Task: estimate the DFT-PBEsol result for ordered Cd0.75Zn0.25S (R3m, No. 160) (remark: without LO-TO splitting).
Answer: highest Γ-point phonon frequency 324 cm^-1

Q: What does DFT-HSE06 give for ScPt2Zn3 (P6/mmm, No. 191) (+1% biaxial (0001) strain at constant perpendicular cell length)?
A: The mean density of states in a window of roughly ±0.2 eV centred on E_F is 0.502 states/eV per atom, the strain energy is 2.821 meV atom⁻¹ and the mean in-plane stress σ_∥ (positive = tensile) is 2.695 GPa.

In the lab, unstrained WAlO4 (C2/m) shows a volume of 9.78 Å³/atom (diffraction).
Q: What does MACE-MPA-0 (machine-learned potential) give for WAlO4 (Cmmm, No. 65) (ε_biax = +2.4% in the (010) plane) (remark: doubtful: it relaxed to a cell whose proportions differ from the given one's by over 8%)?
A: The atomic volume is 11.0 Å³/atom.

Q: What does PET-OMAD-S (machine-learned potential) give for VPd7 (I4/mmm, No. 139)?
A: The K_0 is 195 GPa.

Q: What does DFT-r2SCAN give for IrRhAl2 (Fm-3m, No. 225)?
A: The mean density of states in a window of roughly ±0.2 eV centred on E_F is 0.305 states/eV per atom, the average Fermi velocity is 4.646 10⁵ m/s, the direction-averaged ω_p is 4.736 eV and the product of resistivity and electron mean free path, averaged over directions is 17.75 10⁻¹⁶ Ω m².

Q: What does MACE-MPA-0 (machine-learned potential) give for ordered Hf2In0.5Ga0.5 (C2/m, No. 12) (remark: without LO-TO splitting)?
A: The highest Γ-point phonon frequency is 145 cm^-1.

Task: estimate the DFT-PBEsol result for MgCdInBi (Pmmm, No. 47) (-0.8% axial strain in the [001] direction).
Answer: lowest optical phonon frequency at Γ (imaginary shown as negative) 12.16 cm^-1

Q: What does DFT-PBEsol give for Zr2InC (R-3m)?
A: The product of resistivity and electron mean free path, averaged over directions is 19.67 10⁻¹⁶ Ω m², the in-plane ρλ product is 15.05 10⁻¹⁶ Ω m², the c-axis resistivity–mean free path product is 50.86 10⁻¹⁶ Ω m², the Poisson's ratio (Voigt–Reuss–Hill average) is 0.236, the longitudinal acoustic velocity (polycrystalline average) is 5.727 km s⁻¹ and the transverse sound velocity v_t of the polycrystalline aggregate is 3.368 km s⁻¹.